formula, space group, case, measured, functional, remark, result
SrSi2, I4_1/amd, -, -, PBE+D3(BJ), -, density of states within about 0.2 eV of the Fermi energy 0.267 states/eV per atom
fluorite-type NiSi2(111), -, film thickness 12.4 Å, NiSi2 (Fm-3m): work function 5.03 eV, vdW-DF2, -, electron work function 4.64 eV
Ga2AlAs3, I-4m2, "neutral Cu interstitial, under +1% of biaxial strain in the (001) plane, 30-atom cell, from the pure elements", -, MS2, doubtful: it includes the strain energy of another functional's geometry, energy of formation 1.93 eV
Cd3Hg3S3Te2Se, P31m, -, -, PBE+D3(BJ), doubtful: it includes the strain energy of another functional's geometry, formation energy from the elements -0.33 eV atom⁻¹
ScAlO3, R3c, -, -, B3LYP, -, theoretical E_gap 6.81 eV
ordered Si0.5Ge0.25Sn0.25(11-20), P3m1, 8.1-Å-thick slab passivated with hydrogen, -, DFT-r2SCAN, -, theoretical direct band gap 2.122 eV
1T-TaS2, -, "freestanding sheet, 2 layers thick", -, rVV10, -, density of states within about 0.2 eV of the Fermi energy 0.555 states/eV per atom
ordered Ga0.5Al0.5As, Cm, "point defect As_{Al}^0 (site 1 of 2), -0.8% equibiaxial strain in (100) ∥ {0001}_hex, supercell size: 32 atoms, pure elemental reservoirs", -, PET-OMat-S+D3(BJ) (machine-learned potential), -, energy of formation 2.16 eV
Zn2HfO4, I4_1/amd, "point defect N_{O}, 1 in every 16 substituted", -, DFT-PBEsol, doubtful, total spin magnetic moment of the cell 0.999 μ_B
TiRuNiAl, P4mm, "(110) surface, 4.3 Å film", -, PET-OMat-S (machine-learned potential), -, specific surface energy 1.87 J/m2
Ni2H(11-20), R-3m, film thickness 6.4 Å, -, DFT-PBE, -, theoretical E_gap 0.00 eV
NaLiNb2O6, R3, "Ru substituting for Nb (site 2 of 2), 1 in 8", -, MACE-MPA-0 (machine-learned potential), -, substitutional energy 6.67 eV
moganite (SiO2), C2/c, -, "volume 12.67 Å³/atom (298 K, diffraction)", DFT-r2SCAN, -, atomic volume 12.6 Å3/atom
wurtzite GaP(10-10), P6_3mc, film thickness 6.6 Å, "GaP (P63mc): band gap 2.19 eV (nanostructure, film, 10 K, photoluminescence excitation)", PBE+D3, -, theoretical direct band gap 1.678 eV
LaRhGe3, I4mm, -, -, DFT-r2SCAN, -, density of states within about 0.2 eV of the Fermi energy 0.297 states/eV per atom
half-Heusler ScNiSb(110), -, film thickness 10.7 Å, -, DFT-r2SCAN, -, specific surface energy 1.51 J/m2
VO, I4/mmm, "point defect Ti_{V}, 1 in every 16 substituted", -, DFT-PBE, -, electron spin polarization in an energy window around EF -6.09 %; maximum local spin moment 2.202 μ_B
Ag, R-3m, "point defect Au_{Ag} (site 1 of 2), x_Au = 16.7%", -, DFT-PBEsol, -, density of states within about 0.4 eV of the Fermi energy 0.270 states/eV per atom
Cd2SeS, Cm, -, -, PBEsol+D3, -, enthalpy of mixing ΔH_mix from the P63mc end members CdSe and CdS 1.084 meV atom⁻¹
NaCd3, Fm-3m, "point defect V_{Cd}^0 (next to 8 Cd), 32-atom supercell, Cd-rich conditions", -, SevenNet-0 (machine-learned potential), -, energy of formation 0.63 eV
RbF, Fm-3m, "(001) surface, 5.5 Å film", -, DFT (LDA), -, average nearest-neighbor distance ⟨dNN⟩ 2.654 Å; vertical distance between the film's topmost and bottommost nuclei 2.755 Å; shortest interatomic distance 2.654 Å
Co, Fm-3m, "point defect Ru_{Co}, x_Ru = 12.5%", -, LAK, -, density of states within about 0.4 eV of the Fermi energy 0.565 states/eV per atom; electron spin polarization in an energy window around EF -51.13 %; total spin magnetic moment of the cell 14.76 μ_B; maximum local spin moment 1.986 μ_B
ordered Sb2Se0.5Te2.5, C2/m, -, -, PET-MAD-S 1.6 (machine-learned potential), without LO-TO splitting, highest optical phonon frequency at Γ 180 cm-1
InOBr, Pmmn, "freestanding sheet, 2 layers thick", -, rev-vdW-DF2, -, theoretical E_gap 1.99 eV
CdHgS2, P3m1, "Se substituting for S (next to 1 Cd and 3 Hg), 1 in 18", -, DFT-PBE, -, cell parameter a 4.234 Å; lattice constant c 6.896 Å; average distance from the dopant site to its 4 nearest neighbors 2.681 Å; relative variation of the volume per atom 0.747 %
AlBAs2(11-20), R3m, film thickness 7.4 Å, -, DFT-PBE, -, electron affinity (EA) 4.39 eV
Ba3P4, Cc, "point defect Ba_{i}^0, 28-site supercell", -, r²SCANh, -, theoretical largest Eg near the Fermi energy 0.951 eV; theoretical occupied-unoccupied gap 0.951 eV
rock-salt ZrC(110), -, film thickness 6.6 Å, ZrC (Fm-3m): mean surface energy 0.9 J/m², DFT-r2SCAN, -, specific surface energy 3.28 J/m2
rock-salt InN, Fm-3m, "(001) surface, 7.0 Å film", -, DFT-PBE, doubtful, electron work function 4.24 eV
Cd2Hg2ZnTe5, R3m, "(11-20) surface, 9.3 Å film", -, DFT (LDA), doubtful: it includes the strain energy of another functional's geometry, specific surface energy 0.29 J/m2
B3 AlP, -, -, smallest direct gap 3.6 eV (298 K), DFT-PBE, -, theoretical direct band gap 3.094 eV
Sc8CuAg3Al4, Pm-3m, -, -, LDA (VWN), doubtful: it includes the strain energy of another functional's geometry, enthalpy of mixing ΔH_mix from the Fm-3m end members Sc2CuAl and Sc2AgAl -0.843 meV atom⁻¹